Compound & Space group & Case & Method & Volume per atom [Å3/atom] & measured \\
\hline
monoclinic SiH$_3$I & P2$_1$/c, no. 14 & - & r²SCAN+D4 & 20 & volume = 19.59 Å³/atom (diffraction) \\
Ta2Os4BeSi & P4/mmm & - & r²SCAN & 14 & - \\
YMg3 & Pm-3m & - & PBE & 25 & - \\
MgGe(OH)6 & P1 & - & r²SCAN+U+rVV10 & 7 & - \\
rhombohedral NaInO$_2$ & R$\bar{3}$m, no. 166 & - & r²SCANh & 12 & - \\
monoclinic MnCr$_2$O$_6$ & P2$_1$/c, no. 14 & - & r²SCAN+U & 9 & - \\
tetragonal SmCuP$_2$ & I4/mmm, no. 139 & - & r²SCAN & 18 & volume = 17.90 Å³/atom (diffraction) \\
SiB4N5 & Cm & no spin & PBE & 12 & - \\
orthorhombic MnRhSi & Ima2, no. 46 & - & r²SCAN & 14 & - \\
trigonal Li$_2$ReBr$_6$ & P$\bar{3}$1m, no. 162 & - & r²SCAN+rVV10 & 26 & - \\
rhombohedral Zr$_2$V$_3$Mn & R$\bar{3}$m, no. 166 & - & r²SCAN & 17 & - \\
tetragonal Hf$_4$Zr$_5$N$_9$ & I4/mmm, no. 139 & - & r²SCAN & 12 & - \\
orthorhombic PbSc$_2$O$_4$ & Pmmn, no. 59 & - & r²SCAN+rVV10 & 15 & - \\
tetragonal CaRh$_2$As$_2$ & I4/mmm, no. 139 & - & r²SCAN & 18 & - \\
trigonal La$_2$GaI$_2$ & P$\bar{3}$m1, no. 164 & - & r²SCAN+rVV10 & 37 & - \\
ZrTiNi4Si4 & P4/mmm & - & r²SCAN & 13 & - \\